Task: estimate the r2SCAN result for Sc₃GaO₆ in R3̄, No. 148.
Answer: calculated least direct gap 5.06 eV

Task: estimate the r²SCAN+U+rVV10 result for the (101) surface plane of Cu₂CdO₄ in I4₁/a, No. 88 (remark: may be polar).
Answer: surface energy 1.78 J/m²

Task: estimate the HSE06+D3 result for Al₂GeSe in I4̄2d, No. 122.
Answer: calculated band gap 1.74 eV

Q: What does r2SCAN give for the (010) surface plane of Ba₂IrAu₂ in Cmcm, No. 63?
A: The surface energy is 0.45 J/m².

Task: estimate the r2SCAN result for LaYTeO₆ in P321, No. 150.
Answer: density 5.71 g/cm³, energy above competing phases -3 meV/atom and cohesive energy 5.81 eV/atom

Task: estimate the r2SCAN result for the (312̄) surface plane of Sc₈C₅ in C2/m, No. 12.
Answer: surface energy 1.30 J/m²

Task: estimate the r²SCAN+rVV10 result for GeSbTe₃ in R3̄, No. 148.
Answer: formation energy -0.11 eV per atom

Q: What does HSE06 give for MgZnO₂ in Fd3̄m, No. 227?
A: The formation energy is -2.11 eV per atom.

Q: What does r2SCAN give for Mg2Ir2Ga in I4/mmm?
A: The bulk modulus is 107 GPa.

Task: estimate the r²SCAN+rVV10 result for GaAlTe₂ in P1̄, No. 2.
Answer: bulk modulus 23 GPa

Q: What does r²SCAN+rVV10 give for Ag₂GeTeS₂ in Imm2, No. 44?
A: The net magnetic moment is 0.00 μB per atom.

Q: What does r²SCAN+rVV10 give for MgSnN₂ in Fd3̄m, No. 227?
A: The formation energy is -0.52 eV per atom.

Q: What does HSE06 give for TiB₄O₂N₄ in P1̄, No. 2?
A: The calculated least direct gap is 2.00 eV.

Task: estimate the r²SCAN+rVV10 result for interstitial Ag in Mg30SnSe32 in Amm2 (remark: may include the filling of a band).
Answer: binding energy of one added Ag atom 0.22 eV

Q: What does HSE06 give for Sr2Be(SO4)(OH)2F2 in C2?
A: The calculated band gap is 7.36 eV.

Task: estimate the LDA result for SmPt₂Ge in Pnma, No. 62.
Answer: formation energy -1.02 eV per atom

Q: What does r²SCAN+rVV10 give for a neutral missing nitrogen atom in CaBiN in Pbcm, No. 57?
A: The change of the net moment by a vacancy is 0.00 μB.

Task: estimate the DD-r²SCANH with spin-orbit coupling result for IrSiTe in Fdd2.
Answer: excess of the least direct gap over the band gap by DD-r2SCANH 0.33 eV

Q: What does r2SCAN give for SbO(PO4) in C2/c?
A: The bulk modulus is 101 GPa.

Task: estimate the r2SCAN result for the (101) surface plane of Ni₃Ru₂Al₆ in Immm, No. 71 (no spin).
Answer: work function 4.30 eV

Task: estimate the HSE06 result for CsXe34I in P-6m2.
Answer: calculated band gap 2.57 eV

Q: What does HSE06 give for KGdO₂ in R3̄m, No. 166?
A: The largest atomic moment is 6.88 μB, the magnetisation is 0.00 T and the lead of parallel spins over the best other order is -2 meV per magnetic atom.

Task: estimate the r2SCAN result for Ba₂SrH₄Cl₂ in I4/mmm, No. 139.
Answer: net magnetic moment 0.00 μB per atom

Q: What does r2SCAN give for B₂O₃ in P1, No. 1?
A: The net magnetic moment is 0.00 μB per atom.

Q: What does derived from HSE06, and from the study of self-trapping (r²SCAN, with the carrier's self-interaction removed), with any spin-orbit correction give for K₂(SH)(SeH) in Pm, No. 6?
A: The calculated band gap, with any spin-orbit shift, less the depth of the self-trapped hole's level is 1.71 eV.

Task: estimate the r2SCAN result for Ba5Nb16O25 in I4/mmm.
Answer: bulk modulus 185 GPa

Experimentally, HfSe2 (P-3m1) has a smallest direct gap of 2.02 eV (1T, reflectivity) and a band gap of 1.13 eV (n-type).
Q: What does HSE06 give for CdI2-type HfSe₂?
A: The calculated least direct gap is 2.26 eV and the calculated band gap with spin-orbit coupling is 0.96 eV.

Q: What does r2SCAN give for Ba₂Sr₃Ni₂Sc₄Si₂O₁₀ in I4/mmm, No. 139?
A: The shear modulus is 56 GPa and the Young's modulus is 143 GPa.

Experimentally, ThSi (Pnma) has a volume of 24.08 Å³/atom (diffraction).
Task: estimate the r²SCAN+rVV10 result for ThSi in I4₁/amd, No. 141.
Answer: volume 24.3 Å³ per atom

Task: estimate the r2SCAN result for Ta₃Fe₄AlSb₂ in P3m1, No. 156.
Answer: formation energy -0.15 eV per atom

Q: What does r2SCAN give for SrPtZn in Pnma, No. 62?
A: The density is 8.86 g/cm³, the energy above competing phases is 6 meV/atom, the cohesive energy is 3.75 eV/atom and the states at Fermi level is 0.30 per eV per atom.

Task: estimate the r²SCANh result for ZnBe₂Te₃ in Cc, No. 9.
Answer: calculated band gap 2.88 eV